crystal; symmetry; functional; volume [Å^3/atom]; observed
SnPb3Se4; Pm-3m; PBE; 29.5; -
NbW; No. 221; r2SCAN; 16.8; -
Sb2S2BrI; No. 31; PBE+D3(BJ); 27.4; -
Hf3VO8; No. 8; PBE; 14.0; -
hcp Au; P63/mmc; PBEsol; 17.3; volume = 17.77 Å³/atom (diffraction)
gamma-CuTi-type ZrAg; -; r2SCAN; 20.0; volume = 19.85 Å³/atom (diffraction)
Li4SrN2; No. 141; PBEsol; 13.6; -
ordered Sc0.5Ga0.5N; No. 123; r2SCAN; 10.6; -